DFT results

## Pb2SnS3 in P-3m1
GGA-PBEsol results
bulk modulus: 60 GPa

## Ta2V3Mo in R-3m
revTPSS results
volume: 15.3 Å³ per atom

## Rh2O3(II)-type gallium oxide, [001] axis strained uniaxially by -1%
GGA-PBEsol results
volume: 9.4 Å³ per atom
experiment: unstrained Ga2O3 (C2/m): volume 10.44 Å³/atom (273 K, diffraction)

## Ca2VAsO7 in Cm, [100] axis strained uniaxially by +0.5%
PET-MAD-S 1.6 (machine-learned potential) results
volume: 14.6 Å³ per atom

## ScInS2 in P63/mmc
mBEEF results
hole mass (harmonic mean over directions): 0.324 m_e

## Ba4SbAs in P4/mmm
HSE12 results
remark: without LO-TO splitting
highest zone-center phonon frequency: 126 cm⁻¹

## Ag2Ni3In in R-3m
PET-OMat-S (machine-learned potential) results
lowest optical phonon at the zone centre (negative if imaginary): 49.18 cm⁻¹

## UNI in P4/nmm
LDA (VWN) results
largest spin moment on one atom: 1.794 μB

## Zn2SSe in P3m1, -0.5% biaxial strain in the (0001) plane
PET-OMAD-S (machine-learned potential) results
volume: 20.6 Å³ per atom

## Zr2GaSb3 in P-4m2, [100]–[001] shear strain: +2.4%
GGA-PBEsol results
density of states within about 0.2 eV of the Fermi level: 0.364 states/eV per atom
energy relative to the unstrained cell: 2.512 meV/atom
shear stress: 1.524 GPa

## Ir7Ga in Fm-3m
GGA-PBEsol results
bulk modulus: 349 GPa

## InCdF3 in Pm-3m
LDA results
calculated smallest direct gap: 3.148 eV

## red lead in Pbam, +4.5% strain along [010], no Poisson relaxation
HSE results
calculated band gap: 1.86 eV
experiment: unstrained Pb3O4 (P42/mbc): band gap 2.1 eV (diffuse reflectance spectroscopy)

## CaO3 in Aea2, +1% (001) biaxial strain
LDA results
volume: 11.5 Å³ per atom

## BaScGeF in P4/nmm, +2% (110) biaxial strain
DD-r²SCANH results
calculated band gap: 1.51 eV

## Zr2Ti2PbAs in I4mm
MACE-MPA-0 (machine-learned potential) results
volume: 19.7 Å³ per atom

## BaAuGa2Al in I-4m2
optPBE-vdW results
density of states within about 0.2 eV of the Fermi level: 0.451 states/eV per atom

## CsKTe in P42/mmc
HSE results
lowest optical phonon at the zone centre (negative if imaginary): 39.15 cm⁻¹

## NbMo4Si in Amm2, [001] axis strained uniaxially by -1%
r²SCAN results
volume: 15.4 Å³ per atom

## BeZn3Te4 in P-4m2
GGA-PBEsol results
volume: 26.4 Å³ per atom

## I2BrF in C2/m
HSE06+D3(BJ) results
shear modulus (Hill average): 4.56 GPa
Young's modulus (Hill average): 11.86 GPa
highest zone-centre vibration of the computed cell: 430.7 cm⁻¹
energy of mixing from IBr and IF in the Cmcm structure: -3.267 meV/atom
Poisson's ratio (Hill average): 0.300

## TaV2MoO6 in R3, at 2.5 GPa
SevenNet-l3i5 (machine-learned potential) results
volume: 11.8 Å³ per atom

## Cu5NiSn3Sb3 in R3
GGA-PBEsol results
longitudinal speed of sound in a polycrystal: 4.210 km/s
transverse speed of sound in a polycrystal: 2.128 km/s
elastic Debye temperature: 269.6 K

## Ta3Ti2W in Cmmm
PET-MAD-S 1.6 (machine-learned potential) results
bulk modulus: 134 GPa